{"compound": "lithium orthothioborate", "space_group": "Pnma", "method": "HSE06+D3", "net spin moment [μ_B/atom]": 0.00}
{"compound": "breithauptite (nickel monoantimonide)", "space_group": "P6_3/mmc", "method": "DFT (r2SCAN)", "net spin moment [μ_B/atom]": 0.00}
{"compound": "strontium vanadium sulfide (SrVS3)", "space_group": "Cmc2_1", "method": "DFT (r2SCAN)", "remark": "the magnetic order is undecided", "net spin moment [μ_B/atom]": 0.20}
{"compound": "SrLaAl3O7", "space_group": "Cmm2", "method": "DFT (r2SCAN)", "net spin moment [μ_B/atom]": 0.00}
{"compound": "yttrium oxyselenide", "space_group": "P-3m1", "method": "hybrid DFT (HSE06)", "net spin moment [μ_B/atom]": 0.00}
{"compound": "intermetallic Ac5Sn4", "space_group": "Cmce", "method": "DFT (r2SCAN)", "net spin moment [μ_B/atom]": 0.09}
{"compound": "lead tin oxide (PbSn3O8)", "space_group": "P3_221", "method": "hybrid DFT (HSE06)", "net spin moment [μ_B/atom]": 0.00}
{"compound": "Heusler Ru2FeSi", "method": "DFT (PBEsol)", "net spin moment [μ_B/atom]": 0.93}
{"compound": "Sc5Rh", "space_group": "C2/m", "method": "DFT (r2SCAN)", "remark": "the magnetic order is undecided", "net spin moment [μ_B/atom]": 0.00}
{"compound": "intermetallic Ca3La3Pt4", "space_group": "Amm2", "method": "DFT (r2SCAN)", "net spin moment [μ_B/atom]": 0.00}
{"compound": "terbium zinc telluride (Tb5ZnTe4)", "space_group": "I4/m", "method": "r2SCAN+rVV10", "remark": "4f moments left out", "net spin moment [μ_B/atom]": 0.00}
{"compound": "pyrochlore Yb2V2O7", "method": "DFT (r2SCAN)", "net spin moment [μ_B/atom]": 0.00, "lab value": "net moment = 0.482 μB/atom (give or take 0.1, at 4.2 K, by bulk magnetic measurements)"}